TaNbC [P3m1] by PET-OMat-S (machine-learned potential) => lowest zone-center optical phonon frequency (negative if imaginary) 140.0 1/cm
CoPdNi [P3m1], +1.5% biaxial strain in the (11-20) plane by MACE-MPA-0 (machine-learned potential) => mean atomic volume 12.9 A^3/atom
InBP2 [R3m] by DFT (r2SCAN) => shear modulus (VRH average) 51.36 GPa, isotropic Young's modulus in the Voigt–Reuss–Hill (VRH) scheme 129.3 GPa, elastic tensor component C11 134.7 GPa, elastic tensor component C12 52.86 GPa, elastic tensor component C13 49.91 GPa
trigonal K3Cl2Br [P-3m1, #164], -1% equibiaxial strain in (0001) by PBE0 => calculated band gap 6.58 eV
tetragonal aluminum phosphate [I-4, #82], -1% equibiaxial strain in (001) by DFT (r2SCAN) => calculated band gap 6.55 eV; vs lab value: unstrained AlPO4 (phase not stated): optical gap 8.1 eV
rhombohedral germanium selenide by PET-OMAD-S (machine-learned potential) => mean atomic volume 22.0 A^3/atom; vs lab value: GeSe (Pnma): volume 22.91 Å³/atom (diffraction)
orthorhombic TiCoNi2Al2 [Amm2, #38], -1.6% strain applied along the [010] axis by EAM (force field) => strain energy per atom 0.674 meV per atom, stress along the uniaxial loading direction (positive for tension) -0.918 GPa
PdNi6AgIn4 [Pmm2] by DFT (r2SCAN) => DOS within ~0.4 eV of EF 0.664 states/eV per atom
rhombohedral ordered Mg0.2Zn0.8S [R3m, #160], -1.5% equibiaxial strain in (0001) by PET-OMat-S (machine-learned potential) => mean atomic volume 20.3 A^3/atom
monoclinic ordered Ge0.5Si2.5N4 [Pm, #6], -1.6% strain applied along the [100] axis by DFT (PBE) => mean atomic volume 10.9 A^3/atom
tetragonal LaLuSc2O6 [I-42m, #121] by SevenNet-0 (machine-learned potential) => formation energy from the elements -3.45 eV/atom
CdZn5OTe5 [P3m1] by r2SCAN+D3(BJ) (remark: doubtful: the gap is so narrow that the bands may be inverted) => hole effective mass (harmonic mean over directions) 0.276 m0
orthorhombic ordered Mg7Al0.5Ga0.5 [Amm2, #38] by DFT (r2SCAN) => DOS within ~0.4 eV of EF 0.359 states/eV per atom
NaCl-type mercury telluride, P3121 starting geometry by rSCAN (remark: doubtful: the cell's symmetry or starting geometry may have kept it from a lower structure) => mean atomic volume 28.5 A^3/atom; vs lab value: HgTe (F-43m): volume 33.85 Å³/atom (diffraction)
monoclinic AuAlSSe [Cc, #9], lattice fixed to that of AgAlSSe by DFT (r2SCAN) => calculated band gap 1.88 eV
Ti2IrCu [P4/mmm] by MACE-MPA-0 (machine-learned potential) => lowest zone-center optical phonon frequency (negative if imaginary) 92.25 1/cm
hexagonal YRu3SnSi [P-6m2, #187] by DFT (PBE) => DOS within ~0.2 eV of EF 0.925 states/eV per atom, spin polarisation in the vicinity of the Fermi level -12.57 %, maximum site-projected spin moment 0.202 μ_B
hexagonal ordered W0.75Mo0.25Te2 [P-6m2, #187], +2.4% uniaxial deformation along [11-20], cell otherwise fixed by DFT (PBE) (remark: doubtful) => hole effective mass (harmonic mean over directions) 1.108 m0
HfWSe5 [I4mm] by DFT (PBE) => mean atomic volume 40.7 A^3/atom
tetragonal ordered PbZr0.5Ti0.5O3 [I4mm, #107], -2.4% equibiaxial strain in (001) by DFT (PBEsol) => strain perpendicular to the (001) plane 5.213 %
Hg3AsSe4I, 2D sheet, +0.5% equibiaxial in-plane strain by HSE06@PBE (remark: doubtful) => conduction band minimum below the vacuum level 3.53 eV
rhombohedral Ca4PdO6 [R-3c, #167], -2.4% equibiaxial strain in (0001) by DFT (PBE) => calculated band gap 1.76 eV
triclinic ordered Mg0.75Cd0.25Ge0.5Si0.5N2 [P1, #1] by mBJ => CBM effective mass 0.34 m0
orthorhombic CoVTe4 [Cmmm, #65] by SevenNet-0 (machine-learned potential) => formation energy from the elements -0.17 eV/atom